Computed values

Q: What does PBE+D3(BJ) give for the zinc oxide ZnO [No. 216]?
A: The theoretical direct gap Eg,dir is 0.651 eV.
In experiments on it, the band gap is 3.27 eV (zinc blende).

Task: estimate the LDA result for the strontium calcium titanium oxide SrCaTi₂O₆ [No. 121].
Answer: theoretical direct gap Eg,dir 2.170 eV

Task: estimate the PBE result for ScTaO4 [P21/c] (-2.4% biaxial strain in the (001) plane).
Answer: theoretical direct gap Eg,dir 3.894 eV

Task: estimate the HSE06 result for Rb2CsScF6 [I4/m] (+2.4% biaxial strain in the (110) plane).
Answer: theoretical direct gap Eg,dir 8.128 eV

Task: estimate the HSE06@PBE result for Mg5Cd3S8 [P222] (-0.5% uniaxial strain along [100]).
Answer: theoretical direct gap Eg,dir 3.420 eV

Q: What does LDA give for Cd2SSe [R3m]?
A: The theoretical direct gap Eg,dir is 0.512 eV.

Q: What does vdW-DF2 give for GeO₄Pb₃ [No. 8]?
A: The theoretical direct gap Eg,dir is 1.698 eV.

Task: estimate the GW (G₀W₀@LDA) result for the magnesium phosphide Mg₃P₂ [No. 164] (+1% biaxial strain parallel to (0001)).
Answer: theoretical direct gap Eg,dir 2.315 eV
Measurements on unstrained Mg3P2 (Ia-3) find a band gap of 1.6 eV (approximate value).

Task: estimate the r2SCAN result for the zinc selenide ZnSe [No. 181].
Answer: theoretical direct gap Eg,dir 1.088 eV
Experimentally, ZnSe (zincblende, F-43m) has a band gap of 2.7 eV (298 K).

Task: estimate the HSE06@PBE result for SiO2 [Ima2].
Answer: theoretical direct gap Eg,dir 7.596 eV
Experiment gives SiO2 (P42/mnm) an optical gap of 8.75 eV (single crystal, 290 K, optical absorption threshold).

Q: What does GFN1-xTB (tight binding) give for C₅GeSi₄ [No. 119]?
A: The theoretical direct gap Eg,dir is 2.292 eV.

Q: What does WC give for the zinc gallium indium oxide Zn₂GaIn₃O₈ [No. 166]?
A: The theoretical direct gap Eg,dir is 1.408 eV.

Q: What does HSEsol give for CsSb2Se4 [P-1] (+3% biaxial strain in the (001) plane, other dimensions held)?
A: The theoretical direct gap Eg,dir is 1.769 eV.

Q: What does PBEsol give for InAlAsSb [Pmm2] (on the lattice of GaAlAsSb)?
A: The theoretical direct gap Eg,dir is 0.595 eV.

Q: What does AM05 give for M-type LuO₄Ta (-0.5% biaxial strain parallel to (010))?
A: The theoretical direct gap Eg,dir is 4.001 eV.

Task: estimate the PBEsol+D3(BJ) result for a sheet of GaS (+4.8% biaxial strain in its plane).
Answer: theoretical direct gap Eg,dir 1.904 eV

Task: estimate the GW (G₀W₀@PBE) result for alpha-alane (AlH₃) (-2.4% biaxial strain parallel to (0001)).
Answer: theoretical direct gap Eg,dir 4.466 eV
In the lab, unstrained AlH3 (R-3c) shows an optical gap of 3.72 eV (powder, UV-vis diffuse reflectance absorption edge).

Q: What does HSE06@PBE give for GeSi3O8 [Pmmm] (at 10 GPa)?
A: The theoretical direct gap Eg,dir is 6.490 eV.

Q: What does HSE06@PBE give for InS [R3m] (on the lattice of InSe)?
A: The theoretical direct gap Eg,dir is 0.842 eV.
Experiment gives unstrained InS (Pnnm) a smallest direct gap of 2.45 eV (single crystal, 290 K, electroreflectance).

Task: estimate the optB88-vdW result for the cadmium zinc sulfide Cd₃ZnS₄ [No. 8] (uniaxially strained by -2.4% along [100]).
Answer: theoretical direct gap Eg,dir 1.258 eV

Q: What does HSEsol give for TiNiSi [F-43m] (+1.6% uniaxial strain along [111], other dimensions held)?
A: The theoretical direct gap Eg,dir is 1.674 eV.

Q: What does GW (G₀W₀@PBE) give for the tungsten molybdenum selenide WMoSe₄ [No. 187] ([0001] axis strained by -2.25%, remaining dimensions unchanged)?
A: The theoretical direct gap Eg,dir is 1.749 eV.
In the lab, unstrained WMoSe4 (alloy, P63/mmc) shows a smallest direct gap of 1.6 eV (80 K, reflectance).

Q: What does SCAN give for wurtzite BeTe [P63mc]?
A: The theoretical direct gap Eg,dir is 3.111 eV.
Experimentally, BeTe (F-43m) has a smallest direct gap of 4.2 eV.

Task: estimate the HSE06@PBE result for Ge₄Se₃Sn₂Te₃ [No. 8].
Answer: theoretical direct gap Eg,dir 0.442 eV

Task: estimate the HSE06@PBE result for the hafnium zirconium oxide Hf₃ZrO₈ [No. 38].
Answer: theoretical direct gap Eg,dir 6.456 eV

Task: estimate the B3PW91 result for PbS₄Si [No. 82] (external pressure of 3 GPa).
Answer: theoretical direct gap Eg,dir 1.966 eV

Q: What does HSE06@PBE give for the magnesium zinc oxide MgZnO₂ [No. 51] (+2% biaxial strain parallel to (100))?
A: The theoretical direct gap Eg,dir is 3.983 eV.
Experiment gives MgZnO2 (alloy, P63mc) a band gap of 4.5 eV (film).

Q: What does PBEsol give for O₄SiSn [No. 7] (-2% biaxial strain parallel to (001))?
A: The theoretical direct gap Eg,dir is 2.825 eV.

Q: What does rev-vdW-DF2 give for h-BN [P63/mmc] (+2.25% shear strain between [11-20] and [1-100])?
A: The theoretical direct gap Eg,dir is 3.514 eV.
When BN (hexagonal (h-BN), P63/mmc) is measured, the smallest direct gap is 6.4 eV (film, 300 K, photocurrent spectroscopy).

Q: What does HSE06@PBE give for SiPCl [P1]?
A: The theoretical direct gap Eg,dir is 1.493 eV.

Q: What does HSE06@PBE give for Ge₄HfN₈Si [No. 160] (+0.8% biaxial strain parallel to (10-10))?
A: The theoretical direct gap Eg,dir is 3.008 eV.

Task: estimate the GLLB-SC result for cubic perovskite KMgF3 [Pm-3m] (+3.6% biaxial strain in the (001) plane, other dimensions held).
Answer: theoretical direct gap Eg,dir 12.43 eV